DFT (r2SCAN) run on orthorhombic Y₅SbSe₄ (space group Immm) finished: rigidity modulus = 38 GPa, elastic modulus (E) = 98 GPa
DFT (r2SCAN) run on alpha-calcium fluoride(111) finished: ionization potential (IP) = 8.51 eV [experiment: CaF2 (Fm-3m): ionisation energy = 11.96 eV (printed as work function, counted from valence band top)]
DFT (r2SCAN) run on AgCdSeF (space group Pmma) finished: volume per atom = 20.4 A^3/atom
DFT (r2SCAN) run on orthorhombic BaDyCuTe₃ (space group Cmcm) (remark: 4f moments left out) finished: magnetic moment = 0.00 μB per atom
hybrid DFT (HSE06) run on cubic MnGeF₆ (space group Fm3̄m) finished: double refraction at 193 nm calculated from HSE06 hybrid-functional bands = 0.063, refractive index n at 193 nm from the HSE06 band structure = 1.54
hybrid DFT (HSE06) run on orthorhombic LiInSnO₄ (space group Imma) finished: calculated smallest direct gap = 3.95 eV, calculated Eg (with SOC) = 3.93 eV, density = 5.69 g/cm^3, energy above the convex hull of competing phases = 18 meV/atom
DFT (r2SCAN) run on Mn2Ge (space group P63/mmc), (11-20) surface finished: surface energy per unit area = 1.09 J/m2
DFT (r2SCAN) run on monoclinic Sr₅CaO₆ (space group C2/m) finished: r2SCAN Boltzmann-transport lattice thermal conductivity κl along the best-conducting direction at 300 K = 7.05 W/mK
DFT (r2SCAN) run on orthorhombic perovskite scandium aluminate finished: ε(0) = 18.2
the RPA on the rivals' mixture (on r2SCAN's orbitals) run on rhombohedral bismuth arsenide (BiAs) (space group R3m) finished: RPA energy relative to competing phases = -19 meV/atom
r2SCAN+rVV10, for the best-conducting or the mean polarisation run on PbHgSe (space group Cmme) (remark: above a zero of ε1 at 0.65 eV that is too damped to count) finished: Epl of the lowest plasmon mode (best-conducting or average polarization) = 12.54 eV
DFT (r2SCAN) run on monoclinic SnSi₂O₆ (space group C2/c) finished: density = 4.12 g/cm^3, energy above the convex hull of competing phases = 52 meV/atom, energy of cohesion = 5.88 eV/atom
r2SCAN+D4 run on triclinic bismuth triazide (Bi(N₃)₃) (space group P1̄), (101̄) facet finished: surface energy per unit area = 0.31 J/m2
r2SCAN, for the best-conducting or the mean polarisation run on rhombohedral TaNb₂VTe₈ (space group R3m) (remark: above a zero of ε1 at 0.33 eV that is too damped to count) finished: Epl of the lowest plasmon mode (best-conducting or average polarization) = 18.03 eV
r2SCAN+rVV10 run on tetragonal AgCuCdSnSe₄ (space group I4̄) finished: density = 5.78 g/cm^3, energy above the convex hull of competing phases = 24 meV/atom, energy of cohesion = 3.26 eV/atom
hybrid DFT (HSE06) run on monoclinic Na₄SnGe₂S₆ (space group C2) finished: E_f = -0.89 eV/atom
DFT (r2SCAN) run on spinel zinc gallate, temperature: 300 finished: r2SCAN Boltzmann-transport lattice thermal conductivity κl along the best-conducting direction at 300 K = 23.68 W/mK, average LTC at 300 K excluding isotope scattering, from r2SCAN Boltzmann transport calculations = 24.14 W/mK, relative weight of four-phonon processes in the scattering of heat-conducting phonons at 300 K (r2SCAN Boltzmann transport) = 4.3 %, MFP below which phonons contribute 50% of κ_lat at 300 K (r²SCAN, BTE) = 181.5 nm, lattice thermal conductivity along the a axis at 300 K from the Boltzmann transport equation with r2SCAN = 23.68 W/mK, b-axis κl at T = 300 K obtained by solving the BTE with the r²SCAN functional = 23.68 W/mK [experiment: thermal conductivity = 22.1 W/(m K) (single crystal, 295 K, laser flash diffusivity)]
a fit to the RPA's screening (on r2SCAN's bands) run on zinc-blende AlP (space group F-43m) finished: reciprocal screening length = 1.21 Å⁻¹
DFT (r2SCAN) run on cubic nickel disulfide(210) finished: surface energy per unit area = 0.79 J/m2
DFT (r2SCAN) run on Mg30CdZnO32 (space group P4/mmm) finished: bulk modulus B0 = 167 GPa
DFT (r2SCAN) run on B20 osmium monosilicide finished: lattice thermal conductivity along the a axis at 300 K from the Boltzmann transport equation with r2SCAN = 18.08 W/mK, b-axis κl at T = 300 K obtained by solving the BTE with the r²SCAN functional = 18.08 W/mK, κph ∥ c (300 K, BTE, r2SCAN) = 18.08 W/mK, MFP below which phonons contribute 50% of κ_lat at 300 K (r²SCAN, BTE) = 54.5 nm, average LTC at 300 K excluding isotope scattering, from r2SCAN Boltzmann transport calculations = 18.40 W/mK, relative weight of four-phonon processes in the scattering of heat-conducting phonons at 300 K (r2SCAN Boltzmann transport) = 4.4 %
DFT (r2SCAN) run on tetragonal HfSiS (space group P4/nmm) finished: E_f = -1.27 eV/atom
DFT (r2SCAN) run on orthorhombic Ba₂YNi₃O₇ (space group Pmmm) finished: magnetic moment = 0.02 μB per atom
DFT (r2SCAN) run on orthorhombic Mn₂BeB₂(041) (space group Cmmm) finished: surface energy per unit area = 2.32 J/m2